PBEsol predicts that Ga₂SeTe₂ (Cc) (remark: without LO-TO splitting) has a highest phonon wavenumber at q = 0 (without LO–TO splitting) of 266 cm^-1. r²SCAN predicts that Sc2InGaN4 (Amm2) (-2.4% uniaxial strain along [100]) has an energy relative to the unstrained structure of 4.550 meV per atom and a uniaxial stress σ (positive in tension) of -4.317 GPa. r²SCAN gives N₂SrTa (R3̄m) (constrained to the CaTaN₂ lattice) an intrinsic resistivity at 300 K of 28 μΩ-cm. TM gives AgCd (P4/mmm) a calculated electronic band gap of 0.0 eV. In the lab, AgCd (Pm-3m) shows a band gap of 0 eV (metallic, no gap). PBEsol predicts that CaIr₂O₆ (P3̄1m) has a bulk modulus of 103 GPa. PBEsol predicts that BiCoIn₂Sn (P3m1) (remark: without LO-TO splitting) has a highest phonon wavenumber at q = 0 (without LO–TO splitting) of 204 cm^-1. Stillinger-Weber (force field) gives HgS₅SeZn₅ (P3m1) an elastic stiffness c44 of 25.62 GPa, a Poisson's ratio (Hill) of 0.348, a longitudinal sound speed in the polycrystalline material of 4.889 km s⁻¹, a shear sound speed (polycrystalline) of 2.362 km s⁻¹ and a θD^el of 285.7 K. HSE06 gives CdPb₄S₃Se₂ (I4mm) (+2.25% isotropic strain within the (110) plane) a calculated Eg^dir of 1.243 eV, an energy relative to the unstrained structure of 8.252 meV per atom and an average in-plane stress (tensile positive) of 1.982 GPa. SCAN gives GeO₆Sn₂Sr (Imm2) a calculated Eg^dir of 2.698 eV. rVV10 predicts that Hf₂PtSe₈Sn (P2/m) (uniaxially strained by +1.2% along [100]) has a minimum optical phonon frequency ω_min at the Γ point (imaginary modes negative) of -55.58 cm^-1. r²SCAN gives Cd₂Hg₂S₃Se (Amm2) a volume per atom of 27 Å³ per atom. PBEsol gives CsNbS3 (Amm2) a calculated electronic band gap of 1.0 eV. r²SCAN predicts that GeNa₂Se₄Zn (Pc) has a conduction-band effective mass of 0.30 m0. PBEsol gives IrMo (P4/mmm) a ρλ figure of merit for basal-plane transport of 6.795 10⁻¹⁶ Ω m² and a ρλ figure of merit for c-axis transport of 8.609 10⁻¹⁶ Ω m². r²SCAN+D4 gives Mg2Cd3S3Te2 (R3m) an orientationally averaged effective hole mass (harmonic average) of 0.366 m0. HSE06 predicts that GeNiRu (P4/nmm) has a net spin moment of 0.6 μB per atom. PET-MAD-S 1.6 (machine-learned potential) predicts that AlMoN₂Ti₂ (Imm2) (remark: without LO-TO splitting) has a highest phonon wavenumber at q = 0 (without LO–TO splitting) of 687 cm^-1. PBEsol predicts that BeCd₂Mg₂Te₅ (R3m) has a θD^el of 180.1 K. r²SCAN gives AuKP₂ (Cm) a conduction-band effective mass of 0.31 m0. r²SCAN gives AlCuHg₂S₄ (I4̄2m) a volume per atom of 22 Å³ per atom. N12 gives gallium orthoniobate (GaNbO₄) (F4̄3m) (uniaxially strained by +1.5% along [110]) (remark: without LO-TO splitting) a highest phonon wavenumber at q = 0 (without LO–TO splitting) of 1018 cm^-1. SevenNet-l3i5 (machine-learned potential) predicts that Pb₅Sn₃ (R3m) has a ΔEf of 0.1 eV per atom. GFN1-xTB (tight binding) gives Ga₂InP₃ (I4̄m2) (-1.2% isotropic strain within the (001) plane) a volume per atom of 23 Å³ per atom. rVV10 gives Sn3TeSe8 (R-3m) a DOS within ~0.4 eV of EF of 0.336 states/eV per atom, an isotropic shear modulus μ (Hill approximation) of 14.68 GPa, a Young's modulus (Voigt–Reuss–Hill average) of 37.94 GPa, an elastic stiffness c11 of 80.11 GPa, an elastic stiffness c12 of 27.14 GPa and an elastic stiffness c13 of 15.37 GPa. optB88-vdW predicts that KNbO3 (Amm2) (-1.6% biaxial strain in the (010) plane) has a volume per atom of 13 Å³ per atom. As measured, unstrained KNbO3 (Amm2) has a volume of 12.94 Å³/atom (diffraction). PBEsol predicts that BeCdS₂SeZn (P2₁) has a volume per atom of 20 Å³ per atom. r²SCAN gives Be₂CdSe₄Zn (Pm) a calculated density of 5.047 g/cm³, a mean nearest-neighbour distance of 2.307 Å, a lattice parameter a of 5.523 Å, a b-axis lattice constant of 3.866 Å, a lattice parameter c of 7.885 Å and a cell angle beta (conventional cell) of 90.02 degrees. vdW-DF2 predicts that CoGeNiSi₃ (R3m) (uniaxially strained by +1.6% along [0001]) has a calculated electronic band gap of 0.0 eV. PBEsol gives Co₂FeRuSc₂Zr₂ (I4mm) (+1.2% isotropic strain within the (001) plane) a volume per atom of 16 Å³ per atom. PBE0-1/3 predicts that Al₂PSb (R3m) has a calculated Eg^dir of 2.439 eV. HSE06 predicts that AsAuS (Pnma) has a DOS within ~0.4 eV of EF of 0.112 states/eV per atom. PBEsol+D3(BJ) predicts that CdSTe₃Zn₃ (Amm2) (remark: doubtful: it includes the strain energy of another functional's geometry) has an enthalpy of mixing ΔH_mix from the Amm2 end members CdZn₃S₄ and CdZn₃Te₄ of 16.43 meV per atom.